Boltzmann equation in PET-MAD, on a structure that the potential relaxed and DFT didn't gives RuGa2 in Fddd (temperature: 300, grain: 50) a MLIP-BTE fraction of phonon thermal conductivity arising from intermode tunneling at 300 K of 4.58 %, a proportion of heat-carrying phonon scattering due to 4-phonon interactions at 300 K (Peierls-Boltzmann equation, machine-learning force field) of 7.4 %, a phonon mean free path at 50% cumulative lattice thermal conductivity at 300 K (BTE, machine-learning potential) of 14.6 nm, a phonon thermal conductivity along a at 300 K from the BTE with MLIP force constants of 5.05 W/mK, a MLIP-based phonon thermal conductivity in the b direction at 300 K from Boltzmann transport theory of 5.82 W/mK and a lattice thermal conductivity along the c axis at 300 K (BTE, MLIP) of 7.89 W/mK. In experiments on it, the thermal conductivity is 7 W/(m K) (polycrystal, 95% dense, 295 K, laser flash). r²SCAN predicts that HfPtSi in F4̄3m has a heat of formation of -1.11 eV/atom. r2SCAN+D4 gives brannerite-type CdV2O6 in C2/m a magnetic moment of 0.00 μ_B/atom. r²SCAN gives anti-rutile dititanium nitride (spin-orbit: if heavy) a minimum over directions of the phonon-limited resistivity ρ at 300 K (r2SCAN, with SOC correction if any) of 13.01 uOhm cm, a resistivity anisotropy ρ_max/ρ_min (r2SCAN, with any spin-orbit correction) of 2.91, a Ziman resistivity ρe-ph at T = 77 K (r²SCAN plus SOC correction, if any) of 1.48 uOhm cm, a temperature coefficient of the phonon-limited resistivity at 300 K (r2SCAN, with any spin-orbit correction) of 0.451 % per K, an electron Drude lifetime τD at T = 300 K from r2SCAN, with spin–orbit correction if any of 13.6 fs and a Drude plasma frequency from r2SCAN, SOC-corrected where applicable of 3.94 eV. a fit to the RPA's screening (on r2SCAN's bands) gives Si2(CN2)N2 in Aea2 a screening parameter μ of 1.30 Å⁻¹. HSE predicts that SnGe₂O₆ in P4₂/mnm (temperature: 300, grain: 20) has a component of the lattice thermal conductivity tensor along c at 300 K (DFT-HSE06, BTE) of 28.46 W/mK. r2SCANh predicts that LaNb₇O₁₉ in P321 has a V/N of 12.5 Å3/atom. In the lab, it shows a volume of 12.58 Å³/atom (diffraction). r²SCAN predicts that ScCoAl₂ in Cmcm has a magnetic moment of 0.00 μ_B/atom. r2SCAN+U predicts that CuCrO2 in R-3m has a magnetic moment of 0.00 μ_B/atom. HSE gives Ba₂CaBi₂ in Pnma (temperature: 300) a κL along the highest-κL direction (BTE, HSE06, 300 K) of 0.46 W/mK, an isotopically pure mean κL at 300 K (HSE06, BTE) of 0.37 W/mK, a 4ph share of the total scattering rate of heat-carrying phonons at 300 K (HSE06 phonon BTE) of 18.0 %, a phonon mean free path at 50% cumulative lattice thermal conductivity at 300 K (BTE, HSE06) of 6.9 nm, a κ_lat (a axis, 300 K, HSE06 BTE) of 0.29 W/mK and a BTE-calculated LTC along the b axis at 300 K using HSE06 of 0.46 W/mK. r²SCAN gives HfTa₁₁C₆ in P31m a bulk modulus B of 263 GPa. HSE gives TlMg₂SbO₆ in P1̄ a calculated energy gap of 2.82 eV.